Calculated properties

orthorhombic WZrSi2 (Pmc21, #26) / DFT-PBE / formation energy from the elements -0.36 eV atom⁻¹
tetragonal K2SrH2Br2 (P4/mmm, #123) / r²SCAN+D3(BJ) / formation energy from the elements -1.36 eV atom⁻¹
trigonal MnVAsSb (P3m1, #156) / PET-OMat-S (machine-learned potential) / formation energy from the elements -0.13 eV atom⁻¹
orthorhombic SnC2O6 (C222, #21) / DFT-PBEsol / formation energy from the elements -0.92 eV atom⁻¹
hexagonal BN, initial symmetry P63/mmc / vdW-DF-cx (remark: doubtful: it includes the strain energy of another functional's geometry) / formation energy from the elements -1.34 eV atom⁻¹; vs experiment: formation enthalpy = -250 kJ/mol, or -1.3 eV/atom (298 K, NIST-JANAF thermochemical tables)
trigonal InGaP2 (P3m1, #156) / DFT-PBE / formation energy from the elements -0.28 eV atom⁻¹
trigonal MoTiS2Se2 (P3m1, #156) / PW91 (remark: doubtful: it includes the strain energy of another functional's geometry) / formation energy from the elements -0.92 eV atom⁻¹
trigonal CaMg2Sb2 (P-3m1, #164) / PET-MAD-S 1.6 (machine-learned potential) / formation energy from the elements -0.90 eV atom⁻¹
orthorhombic CsPbI2Br (Pmmm, #47), Pmmm initial structure / PET-OMat-S+D3(BJ) (machine-learned potential) / formation energy from the elements -1.35 eV atom⁻¹
tetragonal CoPtCu (I4mm, #107) / DFT-r2SCAN / formation energy from the elements -0.04 eV atom⁻¹
trigonal TaW3S7Se (P3m1, #156) / optB86b-vdW (remark: doubtful: it includes the strain energy of another functional's geometry) / formation energy from the elements -0.97 eV atom⁻¹
trigonal ZrSi3Ge4 (P3m1, #156) / rSCAN (remark: doubtful: it includes the strain energy of another functional's geometry) / formation energy from the elements 0.13 eV atom⁻¹
tetragonal WMn (P4/mmm, #123) / DFT-PBEsol / formation energy from the elements 0.11 eV atom⁻¹
orthorhombic GaSBr (Pmmn, #59) / DFT-PBEsol (remark: doubtful: it includes the strain energy of another functional's geometry) / formation energy from the elements -0.75 eV atom⁻¹
rhombohedral CaZnPI (R3m, #160) / DFT-PBE / formation energy from the elements -0.97 eV atom⁻¹
monoclinic Cu3Ag3Sn2 (Pm, #6) / SCAN (remark: doubtful: it includes the strain energy of another functional's geometry) / formation energy from the elements 0.16 eV atom⁻¹